* rock-salt hafnium mononitride: MS2 cell volume per atom 11.4 Å³/atom [observed: volume = 11.53 Å³/atom (diffraction)]
* CdSeMoO<sub>6</sub>, freestanding sheet, both in-plane lattice constants changed by -3%: DFT-LDA electron affinity 5.43 eV
* Ga3AsP2O12 (C2), +1.6% biaxial strain in the (100) plane, other dimensions held: GGA-PBEsol static k value 6.0
* MoWSe<sub>4</sub> (P-6m2, no. 187), biaxial ε<sub>∥</sub> = +2%, (0001) plane: GFN1-xTB (tight binding) (remark: doubtful: it relaxed to a cell whose proportions differ from the given one's by over 8%) cell volume per atom 20.0 Å³/atom